Simulation summary

[r²SCAN, from the optical spectrum] Cu4NiHo (space group P-6m2, No. 187): plasma frequency of the Drude term = 4.79 eV
[HSEsol] ordered Mg0.8Cd0.2Te (space group I-4, No. 82): net spin moment = 0.00 μB/atom
[r²SCAN+rVV10] InTeBr (space group P2_1/c, No. 14): volume = 34.7 Å³/atom; vs experimental value: volume = 34.31 Å³/atom (diffraction)
[HSE06] KSn (space group I41/acd): calculated E_gap = 1.20 eV
[r2SCAN] AuRh2Zr (space group Fm-3m, No. 225): net spin moment = 0.00 μB/atom
[r²SCAN, with independent particles] Heusler VCo2Si: k_film(365 nm) = 4.36, index of refraction of the film at 365 nm = 2.91
[evGW0] In2GeS (space group I-42d, No. 122): calculated E_gap = 0.58 eV
[strained cells' levels (r²SCAN, without spin-orbit coupling)] MgZrO3 (space group R3c): valence-band deformation potential = 2.2 eV
[HSE06] AlYN2 (space group Pna2_1, No. 33): calculated E_gap = 3.51 eV
[r²SCAN+DMFT at 600 K with a fixed double counting, paramagnetic, with an assumed rate for phonons] SnRuMn (space group C2/m, No. 12): paramagnetic ρ_DMFT(600 K) = 170 μΩ-cm, thermopower S (DMFT, PM phase, 600 K) = -5 μV K⁻¹
[r2SCAN] Pd4Se (space group P-42_1c, No. 114): ratio of the two largest principal plasma energies (smaller/larger) = 1, flat-surface absorptance averaged over the solar spectrum = 43 %, visible light transmittance of a film 10 nm thick = 29 %, plasmonic quality factor −ε_1/ε_2 at 633 nm = 0.09, reflectance (633 nm) = 53 %, reflectivity difference ΔR between polarisations at λ = 633 nm = 0 points
[r²SCAN+rVV10] SnGa2MgAs4 (space group I-42m, No. 121): volume = 24.8 Å³/atom
[r2SCAN] FeN(110) surface (space group F-43m, No. 216): surface formation energy = 1.72 J m⁻²
[a calculation of effective masses (r²SCAN on HSE06's structure, without spin-orbit coupling)] AlGaO3 (space group Pna2_1, No. 33): DOS effective mass of electrons m_de = 0.34 m₀, hole density-of-states effective mass = 12.80 m₀, average hole effective mass = 12.09 m₀, smallest splitting between the lowest and next conduction bands near the conduction band minimum = 2.16 eV, effective electron mass m_n* in the direction of lowest mass = 0.34 m₀, m*_e along the heaviest axis = 0.34 m₀
[r²SCAN+rVV10] PdGdSi3 (space group P2/m, No. 10): largest site-resolved magnetic moment = 7.09 Bohr magnetons, magnetization = 0.00 T, spin polarization ratio at the Fermi energy (absolute value) = 0.00 %, ferromagnetic stabilization energy relative to the lowest competing magnetic order = -8 meV per magnetic atom
[r2SCAN] Sn6PdBa2 (space group P-3m1, No. 164): volume = 29.2 Å³/atom